First-principles data

* DyOCl (P4/nmm): r2SCAN+rVV10 (remark: 4f levels left out) calculated VBM–CBM gap 5.49 eV; vs lab value: optical gap 5.72 eV (tetragonal PbFCl-type, powder, diffuse reflectance spectroscopy)
* BiHf7Zr8O32 (P-42m): HSE06 hybrid DFT calculated VBM–CBM gap 1.75 eV
* Mg3Sc2Al8Te8S10 (P-3m1): HSE06+D3 calculated VBM–CBM gap 2.59 eV
* LaAgBi10Ta4O28 (P1): r2SCAN meta-GGA calculated VBM–CBM gap 0.37 eV
* GaGeO2(AsO4) (C2): DD-r2SCANH with spin-orbit coupling calculated VBM–CBM gap 7.09 eV
* KMn5Ge3 (P4/nmm): r2SCAN meta-GGA calculated VBM–CBM gap 0.00 eV
* PtGe15O32 (C2): r2SCANh calculated VBM–CBM gap 3.42 eV
* PrScS3 (Pnma): HSE06 hybrid DFT (remark: 4f levels left out) calculated VBM–CBM gap 2.85 eV